formula & symmetry & case & theory & remark & result & lab value \\
\hline
chalcopyrite ZnGeSb$_2$ & - & -3% (001) biaxial strain & r2SCAN meta-GGA & - & unit cell dimension a 5.935 angstrom; cell parameter along the c axis 12.50 angstrom; mass per unit volume 5.757 g/cm^3; mean distance to the closest neighbouring atom 2.606 angstrom; shortest Ge nearest-neighbour distance 2.637 angstrom; maximum first-shell Ge–neighbour separation r$_{max}$ 2.637 angstrom & - \\
orthorhombic Sn$_3$Si$_6$C & Imm2, orthorhombic & P = 4 GPa & r2SCAN meta-GGA & - & unit cell dimension a 3.845 angstrom; b lattice parameter 3.874 angstrom; cell parameter along the c axis 27.97 angstrom; mass per unit volume 4.277 g/cm^3; mean distance to the closest neighbouring atom 2.309 angstrom; shortest Sn nearest-neighbour distance 2.268 angstrom & - \\
trigonal GeSi$_2$ & P$\bar{3}$m1, trigonal & - & r2SCAN meta-GGA & - & unit cell dimension a 3.896 angstrom; cell parameter along the c axis 9.532 angstrom; mass per unit volume 3.414 g/cm^3; mean distance to the closest neighbouring atom 2.369 angstrom; shortest Ge nearest-neighbour distance 2.391 angstrom; maximum first-shell Ge–neighbour separation r$_{max}$ 2.406 angstrom & - \\
trigonal InAl$_5$As$_6$ & P$\bar{3}$1m, trigonal & -1% uniaxial deformation along [1$\bar{1}$00] & r2SCAN meta-GGA & - & unit cell dimension a 6.546 angstrom; cell parameter along the c axis 6.075 angstrom; mass per unit volume 5.112 g/cm^3; mean distance to the closest neighbouring atom 2.630 angstrom; shortest Al nearest-neighbour distance 2.600 angstrom; maximum first-shell Al–neighbour separation r$_{max}$ 2.711 angstrom & - \\
trigonal Ga$_3$InTe$_3$S & P3m1, trigonal & -1% (0001) biaxial strain & r²SCAN+D3(BJ) & - & unit cell dimension a 3.987 angstrom; cell parameter along the c axis 16.88 angstrom; mass per unit volume 5.280 g/cm^3; mean distance to the closest neighbouring atom 2.559 angstrom; shortest S nearest-neighbour distance 2.550 angstrom; maximum first-shell S–neighbour separation r$_{max}$ 2.550 angstrom & - \\
eskolaite (chromia) & - & - & r2SCAN meta-GGA & not the ground state & unit cell dimension a 4.996 angstrom; cell parameter along the c axis 13.52 angstrom; mass per unit volume 5.181 g/cm^3; mean distance to the closest neighbouring atom 1.970 angstrom & a = 4.951, c = 13.566 Å, density 5.2 g/cm³ (hexagonal, listed as specific gravity) \\
tetragonal Sn$_3$NiBa & I4mm, tetragonal & +1% (001) biaxial strain & r2SCAN meta-GGA & - & unit cell dimension a 4.878 angstrom; cell parameter along the c axis 10.90 angstrom; mass per unit volume 7.067 g/cm^3; mean distance to the closest neighbouring atom 2.778 angstrom; shortest Ni nearest-neighbour distance 2.551 angstrom; maximum first-shell Ni–neighbour separation r$_{max}$ 2.624 angstrom & unstrained Sn3NiBa (I4mm): a = 4.82 Å (single crystal, single-crystal X-ray diffraction) \\
trigonal VW$_3$Si$_2$C$_6$ & P3m1, trigonal & P = 10 GPa & r2SCAN meta-GGA & - & unit cell dimension a 3.065 angstrom; cell parameter along the c axis 16.66 angstrom; mass per unit volume 8.955 g/cm^3; mean distance to the closest neighbouring atom 1.919 angstrom; shortest Si nearest-neighbour distance 1.852 angstrom; maximum first-shell Si–neighbour separation r$_{max}$ 1.921 angstrom & - \\
monoclinic GaIn$_2$Cd$_3$P$_3$Se$_3$ & Cm, monoclinic & - & HSE06 hybrid DFT & - & unit cell dimension a 7.207 angstrom; b lattice parameter 12.49 angstrom; cell parameter along the c axis 7.367 angstrom; mass per unit volume 5.119 g/cm^3; mean distance to the closest neighbouring atom 2.509 angstrom; cell angle beta (conventional cell) 109.0 ° & - \\
trigonal Sc$_2$S & P$\bar{3}$m1, trigonal & +2.4% uniaxial deformation along [1$\bar{1}$00] & r2SCAN meta-GGA & - & unit cell dimension a 3.600 angstrom; cell parameter along the c axis 5.711 angstrom; mass per unit volume 3.208 g/cm^3; mean distance to the closest neighbouring atom 2.565 angstrom; shortest S nearest-neighbour distance 2.565 angstrom; maximum first-shell S–neighbour separation r$_{max}$ 2.576 angstrom & - \\
tetragonal Zn$_4$MgSe$_2$Te$_3$ & I$\bar{4}$m2, tetragonal & +1.2% uniaxial deformation along [001] & HSE06 hybrid DFT & - & unit cell dimension a 4.251 angstrom; cell parameter along the c axis 30.29 angstrom; mass per unit volume 5.014 g/cm^3; mean distance to the closest neighbouring atom 2.592 angstrom; shortest Mg nearest-neighbour distance 2.590 angstrom; maximum first-shell Mg–neighbour separation r$_{max}$ 2.590 angstrom & - \\
hexagonal molybdenum phosphide (MoP) & P$\bar{6}$m2, hexagonal & - & r2SCAN meta-GGA & - & unit cell dimension a 3.235 angstrom; cell parameter along the c axis 3.181 angstrom; mass per unit volume 7.310 g/cm^3; mean distance to the closest neighbouring atom 2.453 angstrom; shortest Mo nearest-neighbour distance 2.453 angstrom; maximum first-shell Mo–neighbour separation r$_{max}$ 2.453 angstrom & a = 3.23 Å (hP2), density 7.34 g/cm³ (hexagonal, 298 K) \\